wolframite-type MgWO$_{4}$ by HSE06 -> HSE06 bulk modulus 146.3 GPa, shear modulus (HSE06) 66 GPa, HSE06 Young's modulus 171 GPa; vs lab value: bulk modulus = 160 GPa (wolframite, powder, high-pressure x-ray diffraction)
Cu$_{2}$Ga$_{2}$Te$_{3}$S in No. 5 by HSE06 -> HSE06 bulk modulus 56.7 GPa, shear modulus (HSE06) 29 GPa, HSE06 Young's modulus 74 GPa
Ta$_{5}$N$_{6}$ in No. 193 by HSE06 -> HSE06 bulk modulus 321 GPa, shear modulus (HSE06) 178 GPa, HSE06 Young's modulus 450 GPa; vs lab value: bulk modulus = 287 GPa (powder, synchrotron XRD in a diamond anvil cell to 41 GPa)
CsAuTe in No. 51 by HSE06+D3 -> HSE06 bulk modulus 19 GPa, shear modulus (HSE06) 9 GPa, HSE06 Young's modulus 23 GPa, mean sound speed 1.259 km/s, smallest directional shear modulus 6.1 GPa
PrInTe$_{2}$ in No. 166 by HSE06 -> HSE06 bulk modulus 28 GPa, shear modulus (HSE06) 19 GPa, HSE06 Young's modulus 46 GPa
Li$_{2}$CeAs$_{2}$ in No. 164 by HSE06 -> HSE06 bulk modulus 53 GPa, shear modulus (HSE06) 34 GPa, HSE06 Young's modulus 85 GPa